MgCs₂I₃Cl (space group Immm) was studied in r2SCAN, where its calculated bandgap equals 3.81 eV.
ZrRb₂Br₆ (space group Fm3̄m) was studied in PBEsol, where its enthalpy of formation equals -1.78 eV atom⁻¹.
Zn₂Li₂AsP (space group Cm) was studied in HSE06, where its enthalpy of formation equals -0.59 eV atom⁻¹.
Within PBEsol, Sn₂RhIrMg₄ (space group P6̄m2) is found to have a lowest Γ-point phonon frequency excluding acoustic modes (imaginary reported as negative) of 66.40 cm^-1.
Na₆OSe₂ (space group P3̄m1) was studied in PBEsol, where its ε(0) equals 15.3.
Within rMS-RPBEl, RuVTiC (space group P3̄m1) is found to have a density of states within about 0.2 eV of the Fermi energy of 0.661 states/eV per atom.
Sn₃SeS₅ (space group P3m1) was studied in r²SCAN+D3(BJ), where its CBM effective mass equals 0.44 m₀.
Within LDA, CuGeAsTe (space group R3m) is found to have an enthalpy of formation of 0.01 eV atom⁻¹.
Within r²SCAN+D3(BJ), 1T-niobium diselenide (space group P3̄m1) is found to have a volume per atom of 21.8 Å3/atom. When NbSe2 (P-6m2) is measured, the volume is 22.24 Å³/atom (diffraction).
InSeF (space group P6₃mc) was studied in PBEsol (remark: without LO-TO splitting), where its highest phonon wavenumber at q = 0 (without LO–TO splitting) equals 253 cm^-1.
Within r2SCAN, ZnMgO₂ (space group P6̄m2) (+0.8% [11̄00] uniaxial strain) is found to have an average transverse strain of -0.311 %.
Cs3BS3 (space group P63/m) was studied in MACE-MPA-0 (machine-learned potential), where its G_VRH equals 3.10 GPa, its Hill Young's modulus EH equals 7.80 GPa, its elastic stiffness c11 equals 8.27 GPa, its elastic stiffness c12 equals 3.40 GPa, its elastic stiffness c13 equals 3.08 GPa and its elastic stiffness c33 equals 13.30 GPa.
Sn₄Se₇S (space group R3m) was studied in PBEsol, where its enthalpy of formation equals -0.35 eV atom⁻¹.
In₄BP₅ (space group R3m) was studied in PBEsol, where its volume per atom equals 22.6 Å3/atom.
germyl chloride (GeH₃Cl) (space group Cmc2₁) (at 3 gigapascals) was studied in r²SCAN+D3(BJ), where its volume per atom equals 13.1 Å3/atom.
Within PBEsol, ZrBa₂GeO₆ (space group P4/mmm) (remark: doubtful) is found to have a harmonic mean of the directional hole effective masses of 1.186 m₀.
B₂PAs (space group P4̄m2) (at 8 gigapascals) was studied in WC, where its calculated lowest direct bandgap equals 1.362 eV.
Within PBEsol, CdHgZn2Se4 (space group P-42m) (remark: doubtful: the gap is so narrow that the bands may be inverted) is found to have a harmonic mean of the directional hole effective masses of 0.083 m₀.
NbAg3 (space group P4/nmm) was studied in HSE06, where its lowest Γ-point phonon frequency excluding acoustic modes (imaginary reported as negative) equals 60.09 cm^-1.
AlIn₂Y₂N₅ (space group R3̄m) was studied in HSE06 (remark: without LO-TO splitting), where its highest phonon wavenumber at q = 0 (without LO–TO splitting) equals 660 cm^-1.
Within HISS+SOC, VZrCN (space group P4/nmm) (on the lattice of VTiCN) is found to have a calculated bandgap of 0.00 eV.
Within SevenNet-l3i5 (machine-learned potential), SrSbAs (space group P3m1) (remark: doubtful) is found to have a lowest Γ-point phonon frequency excluding acoustic modes (imaginary reported as negative) of 28.82 cm^-1.
Within LDA, Fe3Ge (space group Pm-3m) (-2% uniaxial strain along [111]) is found to have a density of states within about 0.2 eV of the Fermi energy of 0.953 states/eV per atom, a mean Fermi velocity ⟨vF⟩ of 2.035 10⁵ m/s, a spin polarisation of the electronic states near the Fermi level of -66.64 % and a largest atomic spin magnetic moment of 2.094 μB. When unstrained Fe3Ge (Pm-3m) is measured, the ordered moment is 2.2 μB (for Fe, by magnetisation measurements).
lutetium oxybromide (LuOBr) (space group P4/nmm) was studied in r2SCAN, where its mass per unit volume equals 7.407 g/cc, its mean nearest-neighbor separation equals 2.502 Å, its lattice constant a equals 3.765 Å, its lattice constant c equals 8.570 Å and its mean distance between the lutetium site and the 4 closest atoms equals 2.188 Å. Experiment gives it a = 3.77, c = 8.387 Å.